| compound | space group | system | measured | functional | remark | result |
|---|---|---|---|---|---|---|
| MgSeSnTe | No. 46 | - | - | HSE06@PBE | - | calculated bandgap 0.6 eV |
| ClPZn2 | No. 187 | - | - | DFT-PBEsol | - | cell volume per atom 20 Å3/atom |
| As2Ga4InSb3 | No. 160 | - | - | PET-OMAD-S (machine-learned potential) | - | E_form -0.1 eV/atom |
| MgS2SeZn2 | No. 156 | (0001) plane strained biaxially by +3%, remaining dimensions unchanged | - | LAK | - | calculated bandgap 2.4 eV |
| MoS2Se2W | - | 2D sheet, +3.2% uniaxial strain along the shortest lattice vector | - | DFT-PBE | - | electron affinity χ 4.1 eV |
| Ag3Pd3Sn2 | No. 25 | - | - | DFT-PBE | doubtful: it includes the strain energy of another functional's geometry | E_form -0.2 eV/atom |
| Cs2Se2Te | No. 36 | [010] axis strained uniaxially by +1.6% | - | DFT-PBE | - | cell volume per atom 41 Å3/atom |
| W3MoSe8 | Pmm2 | - | - | DFT-PBEsol | - | calculated smallest direct gap 1.020 eV |
| AsTa | No. 109 | (001) in-plane biaxial strain of +1% | - | DFT-PBEsol | - | E_strain 3.174 meV/atom; ⟨σ∥⟩ (tension positive) 3.262 GPa |
| MoS4Sn | No. 187 | (0001) in-plane biaxial strain of -1.2% | - | PBEsol0 | - | calculated smallest direct gap 2.536 eV |
| BrIn | No. 63 | under uniaxial strain of +2% in the [100] direction, other dimensions fixed | BrIn (Cmcm): band gap 2.13 eV (an indirect exciton gap, at 2 K, by wavelength-modulated absorption, on a single crystal) | HSE06@PBE | - | calculated bandgap 1.5 eV |
| cubic GeO3Ti | - | - | - | DFT-PBEsol | doubtful | electron effective mass 0.27 m_0 |
| N4Nb2TaZr | No. 187 | under uniaxial strain of +3% in the [0001] direction, other dimensions fixed | - | rev-vdW-DF2 | - | near-Fermi-level density of states (DOS, window half-width ≈ 0.2 eV) 0.234 states/eV per atom; E_strain 18.32 meV/atom; σ (uniaxial, tension positive) 17.15 GPa |
| PtSi8Ti6Zr | No. 6 | [001] axis strained uniaxially by +2.25% | - | DFT-r2SCAN | - | near-Fermi-level density of states (DOS, window half-width ≈ 0.4 eV) 0.476 states/eV per atom; E_strain 1.653 meV/atom; σ (uniaxial, tension positive) 1.669 GPa |
| Si7Sn3 | No. 160 | (0001) in-plane biaxial strain of -2.4% | - | DFT-r2SCAN | - | E_strain 15.55 meV/atom; ⟨σ∥⟩ (tension positive) -4.443 GPa |
| NiO3Te | No. 62 | - | - | DFT-r2SCAN | - | magnetic moment 0.0 μB per atom |
| η2-AlCu | - | (001) in-plane biaxial strain of +3% | - | r²SCAN+D4 | - | near-Fermi-level density of states (DOS, window half-width ≈ 0.2 eV) 0.198 states/eV per atom |
| Fe2MnNi6Pt3 | No. 25 | - | - | DFT-PBEsol | - | magnetic moment 1.2 μB per atom |
| wurtzite AlN | - | - | bulk modulus 201 GPa | CHGNet 0.3.0 (machine-learned potential) | - | compression modulus 216 GPa |
| antifluorite Rb2Se | No. 225 | - | - | DFT-PBE | without LO-TO splitting | top zone-centre optical mode 93 cm⁻¹ |
| La2O6TiZn | No. 148 | (0001) plane strained biaxially by -3%, remaining dimensions unchanged | - | DFT-PBEsol | - | average distance from each atom to its closest neighbor 2.007 Å; minimum first-shell distance around Zn 2.010 Å; maximum first-shell bond length around zinc 2.010 Å |
| O6Sb2W | No. 41 | (010) in-plane biaxial strain of +1.5% | - | MACE-MPA-0 (machine-learned potential) | doubtful: it relaxed to a cell whose proportions differ from the given one's by over 8% | E_strain 2.335 meV/atom; ⟨σ∥⟩ (tension positive) 1.578 GPa |
| beta-O7Si2Y2 | - | (100) plane strained biaxially by -3%, remaining dimensions unchanged | - | DFT-r2SCAN | - | E_strain 24.25 meV/atom; ⟨σ∥⟩ (tension positive) -9.871 GPa |
| Cr2CuO3 | No. 12 | using the CuNi2O3 cell parameters | - | DFT-PBEsol | - | magnetic moment 0.2 μB per atom |
| Ba2Co4O11Pr2 | No. 139 | - | - | PBE+U | - | E_form -2.3 eV/atom |
| Sb2Te3 | No. 62 | (100) in-plane biaxial strain of +1% | - | r²SCAN0 | - | calculated smallest direct gap 1.533 eV |
| AsBiPbSn | No. 160 | - | - | AM05 | - | cell volume per atom 34 Å3/atom |
| Al2O5Zr | No. 63 | - | - | PBE0@PBE | - | calculated smallest direct gap 7.680 eV |
| Ru3Ta | No. 221 | - | - | DFT-PBE | - | E_form -0.2 eV/atom |
| Fe2GeS4 | No. 227 | (001) in-plane biaxial strain of +0.8% | - | DFT-PBE | - | near-Fermi-level density of states (DOS, window half-width ≈ 0.4 eV) 0.519 states/eV per atom |
| Hf3N4Ti3 | No. 155 | - | - | PET-OMat-S (machine-learned potential) | - | cell volume per atom 13 Å3/atom |
| AsAu2BiO8 | No. 5 | under uniaxial strain of +3% in the [100] direction, other dimensions fixed | - | PW91 | - | calculated smallest direct gap 1.098 eV |